First-principles data

Compound & Symmetry & System & Functional & Remark & Result & experiment \\
\hline
BePb₃S₄ & C2/m & - & PET-OMat-S (machine-learned potential) & - & formation energy -0.5 eV/atom & - \\
tungstenite (WS₂) & P6₃/mmc & external pressure of 1.5 GPa & HSE06+D3(BJ) & - & computed band gap 1.4 eV & WS2 (2H, P63/mmc) at ambient pressure: band gap 1.4 eV (bulk, indirect) \\
WAl & Cmcm & - & mBEEF & - & density of states within about 0.2 eV of the Fermi level 0.582 states/eV per atom; mean Fermi velocity 4.110 10⁵ m/s & - \\
MgBeO₂ & Pmc2₁ & - & DFT-HSE06 & - & computed band gap 6.3 eV & - \\
γ-GaSe & R3m & - & rev-vdW-DF2 & - & volume 25 Å³/atom & GaSe (P63/mmc): volume 24.13 Å³/atom (diffraction) \\
Sr₃PbSe₄ & P4/mmm & - & DFT-PBEsol & - & formation energy -1.7 eV/atom & - \\
Zr₄IrCu & Cmmm & - & DFT (LDA) & - & volume 18 Å³/atom & - \\
PtAuBi3 & P21/m & on the lattice of NiAuBi3 & DFT-r2SCAN & - & lowest optical phonon at the zone centre (negative if imaginary) 30.69 cm⁻¹ & - \\
TaTiNb₄Si₄ & P4/m & - & SCAN+rVV10 & - & formation energy -0.7 eV/atom & - \\
SnSi3 & Imm2 & +1.6% uniaxial strain along [001], other dimensions held & GFN1-xTB (tight binding) & - & energy relative to the unstrained cell 2.401 meV/atom; uniaxial stress, positive in tension 1.963 GPa & - \\
3R beta-CuCNS & R3m & - & DFT-r2SCAN & - & computed smallest direct gap 2.808 eV & CuCNS (rhombohedral beta-CuCNS, R3m): smallest direct gap 3.84 eV (film, UV-vis absorption) \\
ZnInGa₃ & Cm & - & DFT-r2SCAN & - & bulk modulus 57 GPa & - \\
Cu₂TiSe₃ & C2/m & - & DFT-r2SCAN & doubtful & electron effective mass 1.39 m_e & - \\
B₂S₃ & Cmc2₁ & uniaxial [100] strain of +1%, laterally clamped & DFT-HSE06 & - & computed smallest direct gap 3.088 eV & - \\
KLiCu₂Br₄ & I222 & - & PET-OMat-S (machine-learned potential) & - & formation energy -1.1 eV/atom & - \\
2H-BaNiO3 & P63/mmc & - & DFT-r2SCAN & - & formation energy -2.0 eV/atom & - \\